Computed values

Crystal, Space group, Case, Functional, Result, expt.
LaIrSi3, I4mm, -1.5% biaxial strain in the (110) plane, vdW-DF-cx, cell volume per atom 18 Å^3/atom, unstrained LaIrSi3 (I4mm): volume = 17.99 Å³/atom (diffraction)
Al2MnNi, "P4/mmm, No. 123", -, GGA-PBE, cell volume per atom 13 Å^3/atom, -
Li6Ni2Tl3, "R-3m, No. 166", -, GGA-PBE, magnetic moment 0.0 μB per atom, -
AlB7P8, Imm2, -, DFT-LDA, ΔE_f 0.2 eV per atom, -